1. hexagonal GaNaSeTe (P-6m2, No. 187): PBE+D3(BJ) D(E) averaged from about 0.2 eV below to about 0.2 eV above EF 0.991 states/eV per atom
2. 2H-silver, (0001) plane strained biaxially by +1.5%: EAM (force field) elastic strain energy 4.359 meV/atom, ⟨σ∥⟩ (tension positive) 2.609 GPa
3. Sn2SeTe (P4/mmm): DFT-PBEsol average volume per atom 28.8 Å^3/atom
4. monoclinic TiGe2O6 (C2, No. 5): DFT-PBEsol average volume per atom 15.2 Å^3/atom
5. cubic ZnMg3S4 (Pm-3m, No. 221): DFT-PBEsol (remark: doubtful: the gap is so narrow that the bands may be crossed or inverted) computed VBM–CBM gap 0.04 eV
6. tetragonal copper(II) iodide (P4/mmm, No. 123): PBE+D3(BJ) unit-cell edge length a 5.187 angstrom, lattice parameter c 4.161 angstrom, calculated density 4.707 g/cm³, mean nearest-neighbour distance 2.594 angstrom
7. α-quartz SiO2 (P3221): r2SCAN+D4 relative energy vs. the P41212 polymorph -14.41 meV/atom
8. fluorite-type cobalt disilicide, pressure: 6 GPa: DFT-PBE average volume per atom 12.5 Å^3/atom [experimental value: CoSi2 (Fm-3m) at ambient pressure: volume = 12.87 Å³/atom (diffraction)]
9. gallium telluride, isolated sheet, biaxial strain ε∥ = +1.5%: DFT-PBEsol (remark: without LO-TO splitting) highest phonon wavenumber at q = 0 (without LO–TO splitting) 284 cm⁻¹
10. Ca2ZnH6 (I4/mmm): PET-OMAD-S (machine-learned potential) lowest zone-center optical phonon frequency (negative if imaginary) 99.38 cm⁻¹
11. PbSi3C2Ge2 (Cm): PET-OMAD-S (machine-learned potential) (remark: without LO-TO splitting) highest phonon wavenumber at q = 0 (without LO–TO splitting) 863 cm⁻¹
12. rhombohedral AlHgO2 (R-3m, No. 166): r2SCAN+D3(BJ) D(E) averaged from about 0.2 eV below to about 0.2 eV above EF 0.348 states/eV per atom, average vF 3.770 10⁵ m/s
13. HfTaC2 (R3m): PET-OMAD-S (machine-learned potential) average volume per atom 14.7 Å^3/atom
14. cubic Laves phase Al2Sc: DFT-PBEsol average volume per atom 17.8 Å^3/atom
15. cubic Ga3AlP4 (P-43m, No. 215): PET-OMAD-S (machine-learned potential) (remark: without LO-TO splitting) highest phonon wavenumber at q = 0 (without LO–TO splitting) 420 cm⁻¹
16. cubic GaRbO2 (Fd-3m, No. 227), (001) plane strained biaxially by +2%: DFT-PBEsol (remark: doubtful) mh* (harmonic average over directions) 2.024 m_0, ⟨σ∥⟩ (tension positive) 0.988 GPa
17. TaSSe (P-6m2): SevenNet-0 (machine-learned potential) (remark: doubtful: it includes the strain energy of another functional's geometry) total-energy difference E − E(ordered P63mc) -0.298 meV/atom
18. hcp nickel, (0001) plane strained biaxially by -1.5%: PET-OMat-S (machine-learned potential) average volume per atom 10.6 Å^3/atom [experimental value: unstrained Ni (Fm-3m): volume = 10.94 Å³/atom (diffraction)]
19. trigonal InB2PAs2 (P3m1, No. 156): DFT-r2SCAN (remark: doubtful: the gap is so narrow that the bands may be crossed or inverted) computed VBM–CBM gap 0.13 eV
20. orthorhombic NbTiHfN3 (Imm2, No. 44), +1.5% shear, axes [010] and [100]: DFT-PBEsol computed VBM–CBM gap 0.00 eV
21. rhombohedral Sc2YLaO6 (R32, No. 155), pressure: 4 GPa: DFT-PBE average volume per atom 12.8 Å^3/atom
22. orthorhombic NiRb2Te2 (Immm, No. 71), +2% axial strain in the [010] direction: MACE-MPA-0 (machine-learned potential) elastic strain energy 1.081 meV/atom, uniaxial normal stress (compression negative) 0.502 GPa
23. TaNb2P3 (I4/mmm): SevenNet-l3i5 (machine-learned potential) (remark: doubtful: it relaxed to a cell whose proportions differ from the given one's by over 8%; without LO-TO splitting) highest phonon wavenumber at q = 0 (without LO–TO splitting) 402 cm⁻¹
24. cubic SnSiO4 (F-43m, No. 216): rSCAN CBM effective mass 0.50 m_0